Calculations on tetragonal CsO2 (I4/mmm) (-3.6% biaxial strain in the (001) plane) with rVV10 yield a DOS within ~0.2 eV of EF of 2.103 states/eV per atom, a mean Fermi speed of 1.022 10⁵ m/s, a strain energy Es of 15.16 meV atom⁻¹ and an average of the two in-plane principal stresses (tension taken as positive) of -3.172 GPa. In the lab, Ca5Ga2As6 (Pbam) shows a volume of 23.90 Å³/atom (diffraction). Calculations on Ca5Ga2As6 (Pbam) with PET-OMAD-S (machine-learned potential) yield a mean atomic volume of 23 Å^3/atom. With PBE+D3(BJ), we obtain for a sheet of InGaS2 a calculated minimum direct band gap of 2.052 eV. With HSE06@PBE, we obtain for AlBN2 (R3m) (at 10 GPa) a calculated E_gap of 4.5 eV. Calculations on Cu2O4SnZn (P-3m1) ((0001) in-plane biaxial strain of +0.75%) with rigid-ion Morse (force field) yield a mean atomic volume of 13 Å^3/atom. Calculations on NbO8Ta2Ti (Immm) with TPSS yield a DOS within ~0.4 eV of EF of 0.521 states/eV per atom. With PBE+D3(BJ), we obtain for ReS3SeW (P3m1) a unit cell dimension a of 3.215 Å, a lattice parameter c of 12.05 Å, a mass per unit volume of 8.390 g/cc and a mean nearest-neighbor separation of 2.420 Å. Calculations on AlInO3 (Cm) with DFT-LDA (remark: doubtful) yield a directionally averaged hole effective mass (harmonic mean) of 2.922 m0. With DFT (PBEsol), we obtain for thiospinel nickel cobalt sulfide (+1.5% (001) biaxial strain, out-of-plane dimension fixed) a mean nearest-neighbor separation of 2.183 Å, a distance from nickel to the closest atom in its first coordination shell of 2.164 Å and a maximum distance from Ni to its first-shell neighbors of 2.164 Å. With DFT (PBE), we obtain for corundum-type titanium sesquioxide (remark: doubtful) a DOS within ~0.2 eV of EF of 0.421 states/eV per atom. Calculations on La2SSe2 (P-6m2) with HSE06@PBE yield a calculated E_gap of 2.2 eV. Calculations on SnSi3O8 (C2/m) with LDA (VWN) yield a directionally averaged hole effective mass (harmonic mean) of 1.321 m0. With DFT (PBE), we obtain for lutetium trifluoride (P-3m1) ((0001) in-plane biaxial strain of +1.2%) a conduction-band effective mass of 0.52 m0. Experimentally, InS (orthorhombic, Pnnm) has a band gap of 1.9 eV. Calculations on indium monosulfide (R3m) with PBE+D3(BJ) yield a calculated E_gap of 0.8 eV. With r2SCAN meta-GGA, we obtain for hexagonal cadmium telluride (P63mc) a wavenumber of the lowest-lying optical phonon at the Brillouin zone centre (negative if imaginary) of 28.33 1/cm. Calculations on CoO5Zn4 (P3m1) with r2SCAN meta-GGA yield a largest local magnetic moment (spin contribution) of 2.650 Bohr magnetons.